Simulation summary

| Formula | Symmetry | Case | Method | Result | measured |
|---|---|---|---|---|---|
| scheelite-type SrMoO4 | I4_1/a | - | PBEsol | elastic stiffness coefficient c44 33.74 GPa; highest zone-center phonon frequency of the computed cell 880.9 cm^-1; VRH Poisson's ratio 0.298; polycrystalline longitudinal sound velocity 4.960 km/s; polycrystalline shear wave velocity 2.662 km/s; θD from elastic constants 363.6 K | C44 = 35 GPa (tetragonal), Poisson's ratio = 0.278 (298 K, Hill average from single-crystal elastic constants, ultrasonic pulse), longitudinal speed of sound = 5.079 km/s (Hill average from single-crystal elastic constants, ultrasonic pulse), transverse speed of sound = 2.83 km/s (298 K, Hill average from single-crystal elastic constants, ultrasonic pulse), Debye temperature = 373 K (calorimetric, relaxation calorimetry) |
| Hf3TiN4 | P4/mmm | on the lattice of Hf3ZrN4 | PBEsol | mean nearest-neighbour distance 2.205 angstrom; average of the 6 shortest interatomic distances from the Ti site 2.244 angstrom | - |
| TaAl2B6 | R-3m | - | PBE | volume 8.9 A^3/atom | - |
| fcc Sn | - | - | PBE+D3(BJ) | volume 26.8 A^3/atom | Sn (I41/amd): volume = 27.05 Å³/atom (diffraction) |
| rock-salt ScN | Fm-3m | - | LDA | VRH Poisson's ratio 0.195; polycrystalline longitudinal sound velocity 10.16 km/s; polycrystalline shear wave velocity 6.256 km/s; θD from elastic constants 926.6 K | Debye temperature = 721 K |
| Ta2PtAl5 | P4/mmm | - | PW91 | DOS within ~0.2 eV of EF 0.807 states/eV per atom | - |
| cubic diamond (C) | - | +0.8% biaxial strain in the (001) plane | PBEsol | D_calc 3.514 g cm⁻³; mean nearest-neighbour distance 1.545 angstrom; shortest C–neighbor distance in the first coordination shell 1.545 angstrom; maximum distance from C to its first-shell neighbors 1.545 angstrom; relative change in the (001) interplanar spacing -0.211 % | unstrained C (diamond, Fd-3m): density = 3.52 g/cm³ (300 K) |
| cubic BAs | F-43m | at 10 GPa | PBEsol | bulk elastic modulus 180 GPa | BAs (zinc blende, F-43m) at ambient pressure: bulk modulus = 148 GPa |